Calculated properties

crystal, space group, case, method, remark, result, experiment
Mg4La2PtAg, "Amm2, No. 38", -, PBEsol, -, bulk modulus K 57 GPa, -
Hf3PtS4Te4, "P2/m, No. 10", (100)-plane biaxial strain: +1%, LDA, -, calculated bandgap energy 0.00 eV, -
GeCu2O4, "C2/c, No. 15", -, N12, -, largest atomic spin magnetic moment 0.528 μB, "GeCu2O4 (I41/amd): ordered moment = 0.89 μB (for Cu, 2 K, neutron powder diffraction)"
CuAu-I-type PtMn, -, -, LAK, doubtful: it relaxed to a cell whose proportions differ from the given one's by over 8%, electronic DOS in a window of about ±0.4 eV centered on the Fermi energy 0.296 states/eV per atom; largest atomic spin magnetic moment 4.125 μB, "ordered moment = 4.3 μB (powder, for Mn, 295 K, neutron diffraction)"
W2Ru5Ni, "Amm2, No. 38", (001)-plane biaxial strain: -2%, r2SCAN, -, longest Ni bond length in the first coordination shell 2.736 Å; (001) out-of-plane strain 1.640 %, -
RuCu4Au4, I4/mmm, -, SevenNet-l3i5 (machine-learned potential), doubtful: it relaxed to a cell whose proportions differ from the given one's by over 8%, lowest q = 0 optical phonon frequency ν_opt (minus sign if imaginary) 33.06 cm⁻¹, -
MnAg10, "C2/m, No. 12", -, PET-OMat-S (machine-learned potential), -, "G_H 24.76 GPa; Young's modulus (Voigt–Reuss–Hill average) 67.73 GPa; Poisson's ratio ν_H in the Hill approximation 0.368; aggregate compressional wave velocity V_P 3.487 km s⁻¹; speed of sound (shear waves, polycrystal) 1.596 km s⁻¹; Debye temperature derived from elastic moduli 205.8 K", -
EuPtAl2, "R3m, No. 160", -, MACE-MPA-0 (machine-learned potential), -, volume per atom 22.2 Å³ per atom, -
C6H4S4, "P-1, No. 2", P = 1 GPa, HSE06+D3(BJ), without LO-TO splitting, highest-frequency Γ mode without LO–TO splitting 3261 cm⁻¹, -
VCd3, "Pm-3m, No. 221", "-1.5% strain along [110], no Poisson relaxation", BEEF-vdW, not the ground state, net magnetic moment μ 0.75 μB/atom, -
Ca2PdIr3Ge2P2, "C2, No. 5", -, LDA, doubtful: it includes the strain energy of another functional's geometry, E_form -0.80 eV/atom, -
TaMn2Ga, P4/mmm, -, PBEsol, -, "elastic stiffness c12 130.2 GPa; elastic stiffness c13 174.6 GPa; elastic stiffness c33 270.3 GPa; elastic stiffness c44 134.2 GPa; largest atomic spin magnetic moment 1.271 μB; E_MCA (positive: easy axis, negative: easy plane) 0.317 meV atom⁻¹", -
Be2Zn5S5Se2, "R3m, No. 160", -, PET-OMat-S (machine-learned potential), -, G_H 34.84 GPa; Young's modulus (Voigt–Reuss–Hill average) 89.47 GPa; elastic stiffness c11 116.8 GPa; elastic stiffness c12 44.91 GPa; elastic stiffness c13 38.95 GPa; elastic stiffness c33 143.9 GPa, -
ordered In0.125Ga0.875Se0.875S0.125, "P3m1, No. 156", P = 4.5 GPa, HSE06@PBE, -, calculated smallest valence-to-conduction band gap at the same k-point 1.732 eV, -
Ba2Ru3O8, "C2/m, No. 12", -, PBEsol, -, electronic DOS in a window of about ±0.4 eV centered on the Fermi energy 0.663 states/eV per atom, -
SbAlB2P4, "P3m1, No. 156", cell parameters taken from GaAlB2P4, r2SCAN+D3(BJ), -, electronic DOS in a window of about ±0.2 eV centered on the Fermi energy 0.436 states/eV per atom, -